{"compound": "GeO2", "space_group": "P1", "method": "DFT-PBEsol", "elastic Debye temperature [K]": 213.6, "expt.": "GeO2 (rutile, P42/mnm): Debye temperature = 773.3 K (293 K, from elastic constants, Hill average of single-crystal elastic constants, ultrasonic pulse)"}
{"compound": "MoNiCu₂", "space_group": "P4mm, tetragonal", "method": "DFT-PBEsol", "resistivity times mean free path, ρλ (in the basal plane) [10⁻¹⁶ Ω m²]": 7.137, "resistivity times mean free path, ρλ (along c) [10⁻¹⁶ Ω m²]": 14.98, "Poisson's ratio (Hill average)": 0.317, "longitudinal speed of sound in a polycrystal [km/s]": 5.781, "transverse speed of sound in a polycrystal [km/s]": 2.992, "elastic Debye temperature [K]": 434.9}
{"compound": "TaWTiRu", "space_group": "F-43m, cubic", "method": "DFT-PBEsol", "volume [Å³/atom]": 15.3}
{"compound": "GaAl₂N₃", "space_group": "Imm2, orthorhombic", "method": "DFT (r2SCAN)", "mean electronic relative permittivity": 4.608, "long-wavelength refractive index (mean over directions)": 2.147, "expt.": "GaAl2N3 (alloy, P63mc): refractive index = 2.174 (film, in the basal plane, prism coupling at 632.8 nm)"}
{"compound": "Zn₂Sc₂Zr", "space_group": "I4/mmm, tetragonal", "method": "DFT (r2SCAN)", "density of states within about 0.2 eV of the Fermi level [states/eV per atom]": 0.803, "Drude plasma energy (mean over directions) [eV]": 3.533, "Drude plasma energy (in the basal plane) [eV]": 3.907, "Drude plasma energy (along c) [eV]": 2.631, "resistivity times mean free path, ρλ (mean over directions) [10⁻¹⁶ Ω m²]": 15.73, "resistivity times mean free path, ρλ (in the basal plane) [10⁻¹⁶ Ω m²]": 12.81}
{"compound": "SrMgAu₂In₂", "space_group": "P-3m1, trigonal", "method": "PET-MAD-S 1.6 (machine-learned potential)", "remark": "without LO-TO splitting", "top optical phonon [cm-1]": 194}
{"compound": "Cu2HgSnSTe3", "space_group": "Cm", "system": "at 3 GPa", "method": "DFT-PBEsol", "remark": "without LO-TO splitting", "top optical phonon [cm-1]": 313}
{"compound": "TiSe", "space_group": "P6₃/mmc, hexagonal", "system": "-1% axial strain in the [0001] direction", "method": "rMS-RPBEl", "density of states within about 0.2 eV of the Fermi level [states/eV per atom]": 0.573, "mean Fermi velocity [10⁵ m/s]": 2.486, "energy relative to the unstrained cell [meV/atom]": 1.029, "uniaxial stress, positive in tension [GPa]": -1.882}
{"compound": "ZrNi₆Al", "space_group": "P4/mmm, tetragonal", "method": "TM", "volume [Å³/atom]": 11.8}
{"compound": "Na2BeGeSe4", "space_group": "I-4", "method": "DFT-PBEsol", "volume [Å³/atom]": 23.7}
{"compound": "SnPtS₄", "space_group": "P-3m1, trigonal", "method": "PET-OMat-S+D3(BJ) (machine-learned potential)", "lowest optical phonon at the zone centre (negative if imaginary) [cm⁻¹]": 37.69}
{"compound": "Ni4GeSi", "space_group": "P4/mmm", "method": "DFT (r2SCAN)", "volume [Å³/atom]": 12.7}
{"compound": "La₂GaFeO₆", "space_group": "R-3, rhombohedral", "method": "DFT (r2SCAN)", "remark": "not the ground state", "volume [Å³/atom]": 12.0}
{"compound": "zinc-blende AlAs", "space_group": "F-43m, cubic", "system": "(111) biaxial strain, ε = -0.5%", "method": "DFT-PBEsol", "volume [Å³/atom]": 22.7, "expt.": "unstrained AlAs (F-43m): volume = 22.67 Å³/atom (diffraction)"}
{"compound": "Al₂WO₆", "space_group": "P-31m, trigonal", "system": "under biaxial strain of -3.6% in the (0001) plane, other dimensions fixed", "method": "PET-OMat-S (machine-learned potential)", "energy relative to the unstrained cell [meV/atom]": 48.39, "mean in-plane stress, positive in tension [GPa]": -24.18}
{"compound": "NbMnIrNi", "space_group": "Pmmm, orthorhombic", "method": "r²SCAN+rVV10", "volume [Å³/atom]": 13.7}
{"compound": "FeCo₂PdN", "space_group": "P4/mmm, tetragonal", "method": "LDA+SOC", "density of states within about 0.2 eV of the Fermi level [states/eV per atom]": 1.095, "largest spin moment on one atom [μB]": 2.576, "largest orbital moment on one atom, in size [μB]": 0.064}
{"compound": "CsInI₂", "space_group": "R-3m, rhombohedral", "method": "DFT-PBEsol", "elastic Debye temperature [K]": 101.4}
{"compound": "NiPdSi4", "space_group": "P4/mmm", "method": "r²SCAN+rVV10", "remark": "doubtful", "density of states within about 0.4 eV of the Fermi level [states/eV per atom]": 0.271}
{"compound": "YAl2GaN4", "space_group": "Pmm2", "method": "r²SCANh", "theoretical band gap [eV]": 2.96}
{"compound": "SiS₂", "space_group": "Ibam, orthorhombic", "method": "DFT-PBEsol", "volume [Å³/atom]": 24.2, "expt.": "SiS2 (I-42d): volume = 21.34 Å³/atom (diffraction)"}
{"compound": "Cd₃SSeTe", "space_group": "Imm2, orthorhombic", "method": "Stillinger-Weber (force field)", "lowest optical phonon at the zone centre (negative if imaginary) [cm⁻¹]": 74.23}
{"compound": "Zr2CuAs4", "space_group": "P-4m2", "method": "OFR2", "remark": "doubtful: it includes the strain energy of another functional's geometry", "energy of formation [eV/atom]": -0.77}
{"compound": "Hf₆Al₃CN₂", "space_group": "C2/m, monoclinic", "method": "BEEF-vdW", "remark": "doubtful", "energy of mixing from Hf2AlN and Hf2AlC in the R-3m structure [meV/atom]": -21.19}